Simulation summary

HSE06@PBE predicts that monoclinic SnGe4SiN8 [Pm] (uniaxial strain ε = -0.8% along [100]) has a computed minimum direct band gap of 3.329 eV.
HSE06@PBE predicts that rhombohedral KYS2 [R-3m] (uniaxial strain ε = -1.5% along [1-100]) has a computed minimum direct band gap of 4.119 eV.
hybrid DFT (HSE06) gives rhombohedral Cd5S2SeTe2 [R3m] (uniaxial strain ε = -2.25% along [0001]) a computed minimum direct band gap of 0.950 eV.
DFT (LDA) predicts that orthorhombic BiInS2Te [Imm2] has a computed minimum direct band gap of 1.263 eV.
HSE06@PBE predicts that monoclinic SnPbGe3SiN8 [Pm] has a computed minimum direct band gap of 1.761 eV.
DFT (r2SCAN) predicts that tetragonal ordered Al0.625Ga0.375N [P-4] (-3.6% equibiaxial strain in (100), other strain components zero) has a computed minimum direct band gap of 3.903 eV.
HSE03 gives BaPbTi2O6 [Amm2] (-1.5% biaxial strain in the (001) plane) a computed minimum direct band gap of 3.465 eV.
r²SCANh gives CdGeTi2O6 [R3] a computed minimum direct band gap of 2.757 eV.
GW (G₀W₀@PBE) gives cubic perovskite YAlO3 [Pm-3m] a computed minimum direct band gap of 5.247 eV.
hybrid DFT (HSE06) gives BiI3 [P-31m] a computed minimum direct band gap of 2.744 eV. In experiments on BiI3 (R-3), the smallest direct gap is 1.96 eV (single crystal, spectroscopic ellipsometry).
HSE06@PBE predicts that orthorhombic SnHfO4 [Pnc2] (lattice fixed to that of SnGeO4) has a computed minimum direct band gap of 5.587 eV.
DFT-PBEsol predicts that tetragonal LaAlO3 [I4/mcm] has a computed minimum direct band gap of 3.560 eV. Experiment gives LaAlO3 (R-3c) a band gap of 5.6 eV (single crystal, optical measurement).